At the DFT (PBE) level, Mg5S4Se [R3m] shows a calculated smallest direct gap of 2.808 eV.
According to DFT (PBE), monoclinic MgZn5O6 [Cm, No. 8] has a formation energy of -1.64 eV/atom.
According to optB88-vdW, rhombohedral MoSTe [R3m, No. 160] has a calculated band gap of 0.52 eV.
According to PBE+D3(BJ), hexagonal AlB3N4 [P-6m2, No. 187] (at 6 GPa) has a volume of 9.1 Å³/atom.
According to AM05, sphalerite-type CdTe has an electron effective mass of 0.06 m_e. In the lab, it shows an electron mass of 0.11 m_e (298 K).
At the DFT (PBE) level, KNaTa2O6 [P4/mmm] (+1.2% biaxial strain in the (110) plane) shows a calculated band gap of 2.11 eV.
According to DFT (PBEsol), CsCl-type VRu has a volume of 13.2 Å³/atom. Measurements on it find a volume of 13.50 Å³/atom (diffraction).
According to PET-OMat-S (machine-learned potential), tetragonal CaMnBi2 [I-4m2, No. 119] has a formation energy of -0.22 eV/atom.